Calculated properties

chalcopyrite copper aluminum sulfide; HSE06; theoretical E_g (direct): 3.14 eV [experiment: band gap = 3.55 eV (as the free exciton's energy, at 10 or 77 K, by photoluminescence, on a single crystal)]
rhombohedral Br12 Co1 Sc7 (space group R-3, No. 148); HSE06; theoretical E_g (direct): 0.75 eV; theoretical band-gap energy (incl. SOC): 0.72 eV
orthorhombic C1 Ga3 N3 Si1 (space group Pmn21, No. 31); HSE06; theoretical E_g (direct): 3.47 eV
Sr5Zn6As8 (space group C2/m); HSE06; theoretical E_g (direct): 0.57 eV; theoretical band-gap energy (incl. SOC): 0.54 eV
orthorhombic Al1 Cu1 S1 Se1 (space group I212121, No. 24); r2SCANh; theoretical E_g (direct): 2.57 eV; theoretical band-gap energy (incl. SOC): 2.56 eV; volumetric mass density: 4.20 g cm⁻³; energy above the convex hull of competing phases: 9 meV per atom
BaGa12O19 (space group P63mc); HSE06; theoretical E_g (direct): 4.14 eV; theoretical band-gap energy (incl. SOC): 4.10 eV; volumetric mass density: 6.31 g cm⁻³; energy above the convex hull of competing phases: 11 meV per atom
HgCdSe2 (space group P-4m2); HSE06; theoretical E_g (direct): 0.64 eV
tetragonal Ag1 Tb1 Te2 (space group P-421m, No. 113); HSE06 (remark: 4f levels left out); theoretical E_g (direct): 1.54 eV
triclinic B4 La2 O9 (space group P-1, No. 2); HSE06; theoretical E_g (direct): 6.91 eV; theoretical band-gap energy (incl. SOC): 6.89 eV
monoclinic Ge1 Si1 Te3 (space group P21/c, No. 14); HSE06; theoretical E_g (direct): 1.77 eV; theoretical band-gap energy (incl. SOC): 1.56 eV
LiAsO3 (space group R3c); HSE06; theoretical E_g (direct): 3.63 eV; theoretical band-gap energy (incl. SOC): 3.53 eV; volumetric mass density: 5.13 g cm⁻³; energy above the convex hull of competing phases: 161 meV per atom [experiment: LiAsO3 (C2/c): density = 3.66 g/cm³ (single crystal, pycnometry)]
PbSnTe2 (space group R-3m); HSE06; theoretical E_g (direct): 0.66 eV
tetragonal Ga2 Mg2 N4 Sr1 (space group P4/m, No. 83); HSE06; theoretical E_g (direct): 2.88 eV; volumetric mass density: 4.79 g cm⁻³; energy above the convex hull of competing phases: -28 meV per atom [experiment: Ga2 Mg2 N4 Sr1 (tetragonal, I4/m): density = 4.77 g/cm³ (173 K, calculated from X-ray cell)]
tetragonal Ba2 S3 (space group I41md, No. 109); HSE06; theoretical E_g (direct): 2.57 eV
rhombohedral Cd2P2Se6 (cadmium phosphorus triselenide) (space group R-3, No. 148); HSE06; theoretical E_g (direct): 2.43 eV
monoclinic Na3 O6 Sb1 Zn2 (space group C2/m, No. 12); HSE06; theoretical E_g (direct): 4.12 eV; theoretical band-gap energy (incl. SOC): 3.99 eV